First-principles data

crystal & space group & system & functional & remark & CBM depth below vacuum [eV] & lab value \\
\hline
(010) α-PbF2 surface & Pnma, No. 62 & 9.6-Å-thick slab & HSE06@PBE & - & 1.60 & - \\
(100) orthorhombic Sn2CGe surface & Pmn2_1, No. 31 & 7.8-Å-thick slab & LDA & - & 4.38 & - \\
wurtzite AlAs & P63mc & (11-20) surface, 8.0 Å film & RPBE+D3 & - & 3.73 & AlAs (F-43m): electron affinity 3.5 eV (approximate value) \\
CsTlClBr & P4mm & (110) surface, 6.9 Å film & PBEsol & - & 1.68 & - \\
Pb2SeS & P4/mmm & (110) surface, 6.1 Å film & PBE0@PBE & - & 2.51 & - \\
(0001) ilmenite-type MgTiO3 surface & - & 13.9-Å-thick slab & LDA & - & 2.48 & - \\
ScGaN2 & P3m1 & (11-20) surface, 10.2 Å film & PBE & - & 2.49 & - \\
(110) tetragonal MgZnSe2 surface & P4/mmm, No. 123 & 10.9-Å-thick slab & r2SCAN & - & 5.13 & - \\
ScCu3In2O6 & C2/m & (010) surface, 14.8 Å film & PBE+U & - & 3.61 & - \\
(11-20) rhombohedral Ga5PAs4 surface & R3m, No. 160 & 4.0-Å-thick slab & LAK & - & 3.55 & - \\
(100) orthorhombic SiGe surface & Ama2, No. 40 & 9.8-Å-thick slab passivated with hydrogen & SCAN & - & 3.46 & - \\
(11-20) rhombohedral GeSi3 surface & R3m, No. 160 & 11.6-Å-thick slab passivated with hydrogen & HSE06@PBE & - & 3.35 & - \\
(11-20) rhombohedral Pb3CdS4 surface & R-3m, No. 166 & 6.2-Å-thick slab & PBE & - & 4.28 & - \\
(11-20) rhombohedral ZnSiSe3 surface & R3c, No. 161 & 6.5-Å-thick slab & PBE & doubtful: the cells may differ in a second way, such as a distortion that only some of them made, so their differences needn't come from the stated change & 4.82 & - \\
BiSbS3 & - & sheet & PBEsol & - & 5.22 & - \\
tetragonal WS3 & P4/ncc, No. 130 & free-standing 2D crystal, 3 layers thick & PBE & - & 4.78 & - \\
(100) tetragonal SnSiO4 surface & P-42_1m, No. 113 & 8.9-Å-thick slab & HSE06@PBE & - & 5.03 & - \\
trigonal MoSSe & P-3m1, No. 164 & free-standing 2D crystal, 3 layers thick & vdW-DF-cx & doubtful & 4.40 & - \\
(110) orthorhombic Na2LiGaAs2 surface & Cmce, No. 64 & 4.6-Å-thick slab & PBE+D3 & - & 2.71 & - \\
TlF-I & P4/nmm, No. 129 & free-standing 2D crystal, 4 layers thick & PBE & - & 2.41 & - \\
(001) monoclinic ScLuO3 surface & C2/m, No. 12 & 17.6-Å-thick slab & PBE & - & 2.28 & - \\
rhombohedral MoSTe & R3m, No. 160 & free-standing 2D crystal, 2 layers thick & r2SCAN & doubtful & 6.01 & - \\
zinc-blende ZnS & F-43m & (110) surface, 3.9 Å film & HSE06@PBE & - & 3.05 & electron affinity 3.8 eV ((110) face, photoemission ionisation energy minus band gap) \\
(100) monoclinic Mg5ZnO6 surface & C2/m, No. 12 & 19.0-Å-thick slab & RPBE & - & 1.09 & - \\